1. CoPd3Si4 (space group Pm, No. 6): PET-OMat-S (machine-learned potential) (remark: without LO-TO splitting) highest-frequency Γ mode without LO–TO splitting 399 1/cm
2. muriate of potash, at 2 GPa: r2SCAN (remark: without LO-TO splitting) highest-frequency Γ mode without LO–TO splitting 176 1/cm; vs observed: KCl (Fm-3m) at ambient pressure: highest zone-centre phonon 145.4 cm⁻¹